First-principles data

## Mg-Fe-Al compound MgFe6Al6 (Immm)
DFT-r2SCAN results
mean atomic volume: 13.8 A^3/atom

## RbUTaO6 (Imma)
DFT-r2SCAN results
mean atomic volume: 17.4 A^3/atom

## ZnPu2F8 (C2/m)
r²SCAN+U results
mean atomic volume: 14.7 A^3/atom

## ScNi6P4 (scandium nickel phosphide) (P-6m2)
DFT-r2SCAN results
mean atomic volume: 11.8 A^3/atom

## Ba-Sr-Pt compound Ba8SrPt4 (C2/m)
DFT-r2SCAN results
mean atomic volume: 45.9 A^3/atom

## CsBi2Cl7 (Cmmm)
r²SCAN+rVV10 results
mean atomic volume: 32.1 A^3/atom

## NaDyP2S6 (P-1)
DFT-r2SCAN results
mean atomic volume: 22.6 A^3/atom

## Ca-Y-Ag compound Ca2YAg (P4mm)
DFT-r2SCAN results
mean atomic volume: 32.5 A^3/atom

## NaNpSe2 (sodium neptunium selenide) (R-3m)
r²SCAN+rVV10 results
mean atomic volume: 26.7 A^3/atom

## C12H12CrO6 (R3)
r²SCAN+rVV10 results
mean atomic volume: 9.5 A^3/atom
lab value: volume = 10.30 Å³/atom (293 K, diffraction)

## Pd8Al2B (palladium aluminum boride) (C2/m)
DFT-r2SCAN results
mean atomic volume: 14.1 A^3/atom

## TbBiBr6 (terbium bismuth bromide) (C2)
r²SCAN+rVV10 results
mean atomic volume: 34.9 A^3/atom

## Cu3ZrSe4 (Amm2)
DFT-r2SCAN results
mean atomic volume: 20.8 A^3/atom

## Ag5BiF8 (I-4)
DFT-r2SCAN results
mean atomic volume: 14.0 A^3/atom

## Sc-Rh-Zn compound ScRhZn4 (F-43m)
DFT-r2SCAN results
mean atomic volume: 14.3 A^3/atom

## NaFe2(HPO4)(PO4) (P-1)
r²SCAN+U results
mean atomic volume: 13.1 A^3/atom
lab value: volume = 12.91 Å³/atom (293 K, diffraction)